| Crystal | Symmetry | Method | V/N [A^3/atom] | lab value |
|---|---|---|---|---|
| YCl | R-3m | PBE+D3(BJ) | 27 | - |
| Hf2SiGeO8 | Immm | PBEsol | 10 | - |
| BiSb3SeTe5 | Cm | PBE+D3(BJ) | 31 | - |
| Ge2SbGaTe2Se3 | P3m1 | rVV10 | 27 | - |
| Cs3P2Cl9 | P-3m1 | SevenNet-0 (machine-learned potential) | 36 | - |
| ZrTi2N3 | Immm | PBE | 11 | - |
| GaAl2P3 | P3m1 | r²SCAN | 21 | - |
| Cd3HgS4 | Pm | Stillinger-Weber (force field) | 25 | - |
| Sr2SnTiO6 | Fm-3m | rigid-ion Morse (force field) | 13 | - |
| WSSe | P3m1 | PET-OMat-S+D3(BJ) (machine-learned potential) | 19 | - |
| YSc2N3 | Immm | PBEsol | 12 | - |
| D019 Mg3Al | - | r²SCAN | 20 | - |
| TiGeSi2N4O2 | P1 | SevenNet-0 (machine-learned potential) | 14 | - |
| cubic SrSnO3 | Pm-3m | PBEsol | 13 | SrSnO3 (Pnma): volume 13.13 Å³/atom (diffraction) |
| Ga4TeSe3 | P3m1 | PBE+D3(BJ) | 26 | - |
| ScAlN2 | Pmmn | LDA | 10 | - |
| PdTeSe | P3m1 | PET-OMAD-S (machine-learned potential) | 21 | - |
| LuScY2O6 | Cm | PBEsol | 14 | - |
| Y2Sc2In3N7 | Imm2 | PBEsol | 13 | - |
| TiWAgCu2 | I4mm | r²SCAN | 14 | - |
| HgZnSnSe2S2 | C2 | PBEsol | 25 | - |
| Zr3ScN4 | Pm-3m | MACE-MPA-0 (machine-learned potential) | 12 | - |
| NiFe | R-3m | PBE | 11 | NiFe (P4/mmm): volume 11.49 Å³/atom (diffraction) |
| Pt2Mo-type VNi2 | - | PBE | 11 | volume 11.57 Å³/atom (diffraction) |